Computed values

V₃W₅ (Im-3m), +1.2% uniaxial strain along [111] by PBEsol => mean atomic volume 15 A^3/atom
Ru₃Ni₂Cu (P3m1) by PBEsol => mean atomic volume 12 A^3/atom
NpMn₂Ge₂ (I4/mmm) by PBEsol (remark: not the ground state) => mean atomic volume 16 A^3/atom
ScAgCu₂F₈ (I-4), +2.4% biaxial strain in the (001) plane by PBEsol => mean atomic volume 12 A^3/atom
NdAuAl (P-62m) by r2SCAN => mean atomic volume 22 A^3/atom
CrNi₂Al₃ (P4/mmm), +1% biaxial strain in the (001) plane by MACE-MPA-0 (machine-learned potential) (remark: not the ground state) => mean atomic volume 13 A^3/atom
AgSe₂O₅ (C2/c), -3% biaxial strain in the (001) plane by rev-vdW-DF2 => mean atomic volume 15 A^3/atom
η2-AlCu (C2/m) by r2SCAN => mean atomic volume 14 A^3/atom [experiment: volume = 14.03 Å³/atom (diffraction)]
Hg₃Zn₄Te₇ (R3m) by r2SCAN => mean atomic volume 31 A^3/atom
Cs₂HfBr₅I (I4mm), -2% biaxial strain in the (110) plane by PBEsol => mean atomic volume 36 A^3/atom
ordered Al₀.₅In₀.₅S (R3m) by HSE06 => mean atomic volume 20 A^3/atom
Cs₂AuBi (Cmcm), +3% biaxial strain in the (100) plane by PBEsol => mean atomic volume 44 A^3/atom
MoAsP (Pca2₁), -1% biaxial strain in the (001) plane by PBEsol => mean atomic volume 15 A^3/atom
Mg₅HgS₄Se₂ (P3m1), -4.5% biaxial strain in the (11-20) plane by PBEsol => mean atomic volume 23 A^3/atom
CaLaCuSSe₂ (Cmcm) by PET-MAD-S 1.6 (machine-learned potential) => mean atomic volume 24 A^3/atom
Mg₄AgAl₃ (P4/mmm) by r²SCAN+SOC => mean atomic volume 19 A^3/atom